Computed values

Formula & Symmetry & Case & Method & Remark & Result & measured \\
\hline
Al$_4$SiC$_4$ & P6$_3$mc, No. 186 & - & HSE06 & - & calculated band gap 2.0 eV & band gap 2.4 eV (hexagonal, single crystal, UV-Vis-NIR transmittance) \\
Li$_7$BiO$_6$ & R3, No. 146 & - & mBJ & doubtful & hole mass (harmonic mean over directions) 3.606 m_e & - \\
URuAl$_5$ & P4/mmm, No. 123 & - & PBEsol+SOC & not the ground state & density of states within about 0.2 eV of the Fermi level 0.924 states/eV per atom; largest spin moment on one atom 1.049 μB; largest orbital moment on one atom, in size 1.215 μB & - \\
Cu$_2$MnHfS$_4$ & Fmm2, No. 42 & - & r2SCAN & - & mean electron effective mass 1.00 electron masses & - \\
AuI & Cmcm & - & PET-OMat-S+D3(BJ) (machine-learned potential) & - & formation energy -0.2 eV per atom & AuI (P42/ncm): formation enthalpy 0 eV/atom (powder, 298.15 K, evaluated thermochemical table) \\
Au$_2$AgCu$_2$Ga$_2$ & C2/m, No. 12 & - & PET-OMAD-S (machine-learned potential) & - & volume 15 Å³ per atom & - \\
Ba$_2$SnTeS$_6$ & Pmn2$_1$, No. 31 & - & PBEsol & - & volume 26 Å³ per atom & - \\
YIn$_5$AlN$_7$ & R3m, No. 160 & (0001) plane strained biaxially by +2% & evGW0@r2SCAN & - & calculated smallest direct gap 1.164 eV & - \\
Zr$_2$TiWSi$_4$ & Pm, No. 6 & (001) plane strained biaxially by +2.25% & r2SCAN & - & longest distance from W to its first shell of neighbours 2.854 Å; strain normal to the (001) plane -2.022 % & - \\
Hf2TaVS8 & P3m1 & on the lattice of Hf2TaZrS8 & rVV10 & doubtful & net magnetic moment 0.1 μB per atom & - \\
K$_3$AuSn$_4$ & Pmmn, No. 59 & at 1 GPa & PBEsol & - & mean electron effective mass 0.22 electron masses & - \\
GeSi$_8$C & R3m, No. 160 & lattice fixed to that of SnSi$_8$C & SCAN & doubtful & density of states within about 0.2 eV of the Fermi level 0.042 states/eV per atom & - \\